DFT results

| Formula | Symmetry | System | Theory | Remark | ΔE$_{f}$ [eV per atom] | measured |
|---|---|---|---|---|---|---|
| Sr$_{2}$YCr$_{3}$O$_{8}$ | #123 | - | PBE+U | - | -2.8 | - |
| Hf5S9Se | P3m1 | - | MACE-MPA-0+D3(BJ) (machine-learned potential) | - | -1.7 | - |
| InGaN$_{2}$ | #156 | - | PBE | doubtful: it includes the strain energy of another functional's geometry | -0.1 | - |
| WMoN2 | P63/mmc | - | PBE | - | -0.3 | - |
| YLaSi$_{2}$O$_{7}$ | #5 | - | r²SCAN | - | -3.5 | - |
| Hf2CN | Cm | - | PBE | - | -1.4 | - |
| Cu$_{5}$Ta$_{3}$ | #187 | - | PBE | - | 0.4 | - |
| α-ThSi2-type CaSi$_{2}$ | - | - | LDA | - | -0.5 | CaSi2 (6-layer polytype, R-3m): formation enthalpy = -113.4 kJ/mol (powder, 298 K, Knudsen effusion mass spectrometry and microbalance) |
| HfZrTa2Te8 | P2/m | - | r²SCAN+D3(BJ) | - | -0.7 | - |
| Sr$_{6}$CN$_{2}$Se | #123 | - | PBEsol | - | -0.4 | - |
| Ba$_{2}$CaTi$_{3}$O$_{9}$ | #65 | - | MACE-MPA-0+D3(BJ) (machine-learned potential) | - | -3.3 | - |
| Cs$_{4}$Sb$_{3}$Br$_{3}$ | #8 | - | PBEsol | - | -1.0 | - |
| CuSnO3 | R-3 | - | SevenNet-0 (machine-learned potential) | - | -1.1 | - |
| Hf$_{7}$NbC$_{4}$ | #160 | - | r²SCAN | doubtful: it includes the strain energy of another functional's geometry | -0.8 | - |
| HfZrCN | #156 | - | PBE | - | -1.2 | - |
| LaAgSTe | P21/c | - | LDA | - | -1.3 | - |
| HfSiN$_{2}$O | #9 | - | rev-vdW-DF2 | doubtful: it includes the strain energy of another functional's geometry | -2.0 | - |
| Ba$_{3}$HfSn$_{2}$S$_{9}$ | #65 | - | revTPSS | doubtful: it includes the strain energy of another functional's geometry | -1.4 | - |
| GeSc$_{4}$Te$_{7}$ | #164 | - | PET-OMAD-S (machine-learned potential) | doubtful: it includes the strain energy of another functional's geometry | -1.0 | - |
| MgSn2O3 | - | sheet | MACE-MPA-0 (machine-learned potential) | - | -1.7 | - |
| Rb$_{6}$Mn$_{2}$O$_{7}$ | #14 | - | PBE+U | - | -1.7 | - |
| Cd$_{2}$SSe | #12 | - | PW91 | - | -0.6 | - |
| CsTiOSe | #25 | - | r²SCAN | doubtful: it includes the strain energy of another functional's geometry | -1.7 | - |
| RbRe$_{2}$O$_{6}$ | #227 | - | RPBE | doubtful: it includes the strain energy of another functional's geometry | -1.7 | - |